Simulation summary

formula & space group & functional & result & experiment \\
\hline
eulytite-type Bi4Ge3O12 & - & HSE06 & calculated band gap 4.99 eV & band gap 4.1 eV (eulytite, 298 K, approximate value) \\
Ni3NaO6 & C2/m, no. 12 & PET-OMat, harmonic (on a structure that the potential relaxed and DFT didn't) & lowest Γ-point optical phonon frequency from a machine-learned potential (negative if imaginary) 47 cm⁻¹; ω_max(Γ) (MLIP, no LO-TO splitting) 630 cm⁻¹; lowest phonon frequency at cell-doubling wavevectors from a machine-learning potential (negative if imaginary) 17 cm⁻¹; frequency of the most unstable phonon mode with a machine-learned interatomic potential (negative, or 0 if all modes are stable) 0 cm⁻¹; MLIP maximum phonon frequency 641 cm⁻¹; average phonon frequency from a machine-learning interatomic potential 398 cm⁻¹ & - \\
Al2Ru3ReLu2 & Pn-3m, no. 224 & r2SCAN & magnetic moment 0.08 μB/atom & - \\
Li3Hf3N5 & R3m & r2SCAN & calculated density 8.49 g/cm^3; formation energy ΔEcp relative to the most competing phases 71 meV atom⁻¹; cohesive energy 5.86 eV per atom & - \\
Co2BaF6 & Pmmn, no. 59 & r2SCAN & calculated density 4.66 g/cm^3; cohesive energy 4.73 eV per atom & - \\
ZnLi2GeO4 & Pc, no. 7 & r2SCAN & calculated density 4.16 g/cm^3; formation energy ΔEcp relative to the most competing phases -35 meV atom⁻¹; cohesive energy 4.53 eV per atom & - \\
CsPbBr3 & C2/c & HSEsol & V/N 39.6 Å³/atom & CsPbBr3 (Pnma): volume 39.83 Å³/atom (diffraction) \\
La4Cr4O11 & Pm & r2SCAN+U & magnetic moment 0.00 μB/atom & - \\